Computed values

Within HSEsol, GeSi₂ (C2/m, No. 12) is found to have a calculated VBM–CBM gap of 0.95 eV. BaSrIrO₄ (I4mm, No. 107) (+1.5% shear strain between [100] and [001]) was studied in DFT (PBEsol), where its calculated VBM–CBM gap equals 0.00 eV. Within revPBE, VPd3 (Pm-3m) is found to have a calculated VBM–CBM gap of 0.00 eV. In experiments on Ge0.2Si0.8 (alloy, amorphous), the optical gap is 1.62 eV (film, hydrogenated (a-Si1-xGex:H), glow discharge). Within GFN1-xTB (tight binding), ordered Ge₀.₂Si₀.₈ (R-3m, No. 166) (-1.5% uniaxial strain along [1-100]) is found to have a calculated VBM–CBM gap of 0.35 eV. Within HSE06@PBE, AlB₅N₆ (P-62m, No. 189) (at 1 GPa) is found to have a calculated VBM–CBM gap of 5.23 eV. Within optB88-vdW, K₂CuCl₄ (P4/mmm, No. 123) (remark: not the ground state; doubtful: the gap is so narrow that the bands may be crossed or inverted) is found to have a calculated VBM–CBM gap of 0.12 eV. As measured, unstrained PdCrO2 (delafossite, paramagnetic, R-3m) has a band gap of 0 eV (metallic, no gap). PdCrO2 (C2/m) (-1.5% biaxial strain in the (010) plane) was studied in DFT (PBE), where its calculated VBM–CBM gap equals 0.00 eV. Experimentally, MgSiAs2 (I-42d) has a band gap of 1.83 eV. Within GLLB-SC, chalcopyrite magnesium silicon arsenide is found to have a calculated VBM–CBM gap of 2.16 eV. Within HSE06 hybrid DFT, Pb₄SnSe₅ (I4/mmm, No. 139) (+2% biaxial strain in the (001) plane) is found to have a calculated VBM–CBM gap of 0.61 eV. When In3GaAs4 (alloy, F-43m) is measured, the band gap is 0.57 eV (13 K, photoluminescence). Within PBE+D3(BJ), In3GaAs4 (Amm2) is found to have a calculated VBM–CBM gap of 0.00 eV. Within DFT (PBE), HfNb₂CN₂ (P-3m1, No. 164) is found to have a calculated VBM–CBM gap of 0.00 eV. Within HSE06@PBE, ordered CdSe₀.₂₅Te₀.₇₅ (Cm, No. 8) (-1.2% biaxial strain in the (100) plane) is found to have a calculated VBM–CBM gap of 1.12 eV. When BiTaO4 (P-1) at ambient pressure is measured, the band gap is 2.77 eV (powder, UV-visible diffuse reflectance). bismuth tantalate (I-4m2, No. 119) (at 5 GPa) was studied in RPBE, where its calculated VBM–CBM gap equals 1.72 eV. As measured, In0.5Ga1.5O3 (alloy, monoclinic beta-Ga2O3 type (dominant), C2/m) has a band gap of 4.55 eV (film). InGa3O6 (Cm) (+4.5% biaxial strain in the (001) plane) was studied in HSE06@PBE, where its calculated VBM–CBM gap equals 2.58 eV. Within GW (G0W0@PBEsol), Ge₂CO₂ (I-4m2, No. 119) is found to have a calculated VBM–CBM gap of 2.84 eV. Measurements on HfSe2 (P-3m1) find a band gap of 1.13 eV (n-type). 1T-hafnium diselenide was studied in LDA (VWN), where its calculated VBM–CBM gap equals 0.15 eV. Within HSE06@PBE, Tl₆WO₆ (R-3, No. 148) is found to have a calculated VBM–CBM gap of 2.51 eV. Ti₂VCN₂ (C2/m, No. 12) was studied in DFT-LDA, where its calculated VBM–CBM gap equals 0.00 eV. In experiments on Hf0.5Ti0.5O2 (orthorhombic, Pbcn), the optical gap is 3.42 eV (film, annealed, indirect allowed transition, XPS Hf:Ti 0.38:0.62, optical absorption). ordered Hf₀.₅Ti₀.₅O₂ (I4₁md, No. 109) (+2.25% biaxial strain in the (001) plane) was studied in HSE06 hybrid DFT, where its calculated VBM–CBM gap equals 3.90 eV. Within PBE0, Ca₃AsSb (Pm-3m, No. 221) (+1.2% uniaxial strain along [110]) is found to have a calculated VBM–CBM gap of 1.59 eV. Within r2SCAN meta-GGA, Ca₂Y₂CSb₂ (P-6m2, No. 187) (on the lattice of Ca2Y2CAs2) is found to have a calculated VBM–CBM gap of 0.00 eV. HgV₂P₄O₁₄ (P-1, No. 2) (-3% biaxial strain in the (010) plane, other dimensions held) was studied in DFT (PBE), where its calculated VBM–CBM gap equals 0.00 eV. In experiments on Al1.5Ga0.5O3 (alloy, R-3c), the band gap is 7.88 eV (film, XPS energy-loss onset). Within HSE06@PBE, ordered Al₁.₅Ga₀.₅O₃ (R3, No. 146) is found to have a calculated VBM–CBM gap of 6.37 eV. SnSiGe₂O₈ (P-1, No. 2) (+1% biaxial strain in the (001) plane) was studied in DFT (PBEsol), where its calculated VBM–CBM gap equals 1.13 eV. Within HSE06@PBE, ordered Sn₀.₂₅Ge₀.₇₅O₂ (R-3, No. 148) is found to have a calculated VBM–CBM gap of 2.73 eV. Within HSE06@PBE, Na2TaNbO6 (R3) is found to have a calculated VBM–CBM gap of 4.56 eV. Ti₅C₂N₃ (I4/mmm, No. 139) (-1% biaxial strain in the (110) plane) was studied in DFT (PBE), where its calculated VBM–CBM gap equals 0.00 eV. Measurements on Li2O (Fm-3m) find an optical gap of 6.6 eV (optical absorption). lithia (Pn-3m, No. 224) was studied in WC, where its calculated VBM–CBM gap equals 2.68 eV. A sheet of titanium(IV) sulfide was studied in GFN1-xTB (tight binding), where its calculated VBM–CBM gap equals 0.51 eV. GaAl2PAs2 (P3m1) (at 0.5 GPa) was studied in HSE06@PBE, where its calculated VBM–CBM gap equals 1.92 eV. MgCdZn₂O₄ (P3m1, No. 156) (+2% uniaxial strain along [11-20], other dimensions held) was studied in DFT (PBE), where its calculated VBM–CBM gap equals 0.57 eV. NaYC₂O₆ (C2, No. 5) (+1.6% uniaxial strain along [100]) was studied in r2SCAN meta-GGA, where its calculated VBM–CBM gap equals 5.27 eV.